formula, space group, case, theory, remark, result, observed
tetragonal ZrTa2NbN4, "P4mm, #99", -, r²SCAN, -, volume 11.0 Å³ per atom, -
tetragonal SrTiO3, I4/mcm, "As substituting for Ti, 1 in 8", AM05, doubtful: it includes the strain energy of another functional's geometry, substitution energy 7.51 eV, -
GeSi7, P-4m2, "neutral Ge vacancy, 64-atom cell", DD-RSH-CAM, -, largest spin moment on one atom 0.000 μB, -
cubic Fe13Ge3, "Pm-3m, #221", "manganese incorporated on the germanium sublattice (MnGe), 1-in-6 replacement", PBEsol, -, lattice constant a 5.618 Å; mean distance from the doped site to its 8 nearest neighbours 2.398 Å; change in volume per atom -0.471 %, -
rhombohedral Cd3InAlO6, "R3m, #160", "neutral oxygen vacancy (VO) (site 3 of 6), 33-atom supercell", HSE06, -, theoretical widest gap near the Fermi level 0.229 eV; theoretical gap between filled and empty levels 0.229 eV, -
orthorhombic SrCu2GeSe4, "Ama2, #40", "gallium incorporated on the germanium sublattice (GaGe), 1-in-4 replacement", SG4, -, substitution energy -0.42 eV, -
orthorhombic LaO2, "Amm2, #38", "(010) facet, 7.4 Å thick film", r²SCAN+D4, -, electron affinity 1.93 eV, -
NbRhNi, Amm2, "(100) surface, 9.6 Å film", LDA, -, work function 4.74 eV, -
tetragonal ordered Ge0.5Si0.5O2, "I4_1md, #109", -, N12-SX, -, theoretical widest gap near the Fermi level 5.694 eV; theoretical gap between filled and empty levels 5.694 eV, -
monoclinic FeNb2TeS5, "Cm, #8", -, PBEsol+DMFT, -, largest lasting moment of a d shell in the paramagnet 2.177 μB; largest instantaneous moment of a d shell 2.449 μB, -
trigonal Ga5AlN5As, "P3, #143", -, LDA, doubtful: it includes the strain energy of another functional's geometry, formation energy -0.66 eV per atom, -
cubic AlTe, "Fm-3m, #225", -, PET-OMat-S (machine-learned potential), -, bulk modulus 53 GPa, -
triclinic ordered K1.5Rb0.5Al2As2O, "P1, #1", -, SevenNet-0+D3(BJ) (machine-learned potential), -, transverse speed of sound in a polycrystal 2.086 km/s; elastic Debye temperature 243.9 K, -
Zr8N7, C2/m, "neutral N vacancy (site 2 of 4), 30-atom cell, Zr-rich", r²SCAN+SOC, doubtful: it includes the strain energy of another functional's geometry, formation energy -0.24 eV, -
hexagonal Mo3Ru2Ni, "P-6m2, #187", "neutral molybdenum vacancy (VMo) (next to 6 Mo, 3 Ni and 3 Ru), 54-atom supercell", r²SCAN, -, density of states within about 0.4 eV of the Fermi level 0.893 states/eV per atom, -
ZnTe, P6422, "Rh substituting for Zn, 1 in 12", evGW0@r²SCAN, -, theoretical widest gap near the Fermi level 0.576 eV; theoretical gap between filled and empty levels 0.576 eV, undoped ZnTe (F-43m): band gap 2.39 eV (2 K)
rhombohedral In3Te4, "R-3m, #166", "chlorine incorporated on the tellurium sublattice (ClTe) (3-fold site), 1-in-16 replacement", r²SCAN+D3(BJ), doubtful, density of states within about 0.4 eV of the Fermi level 0.232 states/eV per atom, -
tetragonal Y2Pt3AuAl4, "P-4m2, #115", "neutral antisite gold on the yttrium sublattice (AuY), 30-atom supercell", PBEsol, -, density of states within about 0.4 eV of the Fermi level 0.528 states/eV per atom, -
CaPd2Sn, P63/mmc, "neutral Pd vacancy, 32-atom cell", r²SCAN+rVV10, -, density of states within about 0.4 eV of the Fermi level 0.485 states/eV per atom, -
rhombohedral CdHgZn5Te7, "R3m, #160", "neutral antisite mercury on the zinc sublattice (HgZn) (site 1 of 5), 42-atom host supercell, chemical potentials taken from the elemental phases", PBEsol, -, formation energy 0.51 eV, -
TiNbZn4, F-43m, "neutral B interstitial, 24-atom cell, from the pure elements", vdW-DF3-opt2, doubtful: it includes the strain energy of another functional's geometry, formation energy 1.18 eV, -
Ga2Si2O7, C2/m, "(110) surface, 4.8 Å film", HSE06, -, surface energy 0.51 J/m², -
ZnIn2Se4, -, "lithium incorporated on the zinc sublattice (LiZn) in a sheet, 1-in-4 replacement", PBEsol, -, substitution energy 0.44 eV, -
Pt2Ni2Cu2Al9, P-3m1, "neutral Ni vacancy, 45-atom cell", rev-vdW-DF2, -, density of states within about 0.4 eV of the Fermi level 0.237 states/eV per atom, -
tetragonal VNi2Zn, "P4/mmm, #123", "(110) facet, 7.2 Å thick film", LDA, doubtful: it includes the strain energy of another functional's geometry, surface energy 2.62 J/m², -
Sc4ZnC2Bi, P-6m2, "(11-20) surface, 8.4 Å film", r²SCAN, -, density of states within about 0.2 eV of the Fermi level 0.626 states/eV per atom, -
Pd2GeSi, P4mm, "(110) surface, 9.6 Å film", HSE06, doubtful, work function 4.72 eV, -
tetragonal perovskite SrHfO3, -, "potassium incorporated on the strontium sublattice (KSr), 1-in-6 replacement", r²SCAN, -, net spin moment of the cell 1 μB; largest spin moment on one atom 0.081 μB, -
MoPtNi4, F-43m, "neutral Ni vacancy, 24-atom cell, from the pure elements", MACE-MPA-0 (machine-learned potential), -, formation energy 0.84 eV, -
InGaS2, I4/mcm, "neutral S interstitial, 32-atom cell", r²SCAN-L, -, density of states within about 0.4 eV of the Fermi level 0.107 states/eV per atom, -
tetragonal Mn2Ge, "I4/mmm, #139", -, r²SCAN, -, density of states within about 0.4 eV of the Fermi level 0.697 states/eV per atom; spin polarisation near the Fermi level 5.24 %; largest spin moment on one atom 3.039 μB, -
anti-ThCr2Si2-type La2BiO2, -, "scandium incorporated on the bismuth sublattice (ScBi), 1-in-5 replacement", PBEsol, -, density of states within about 0.4 eV of the Fermi level 0.263 states/eV per atom, -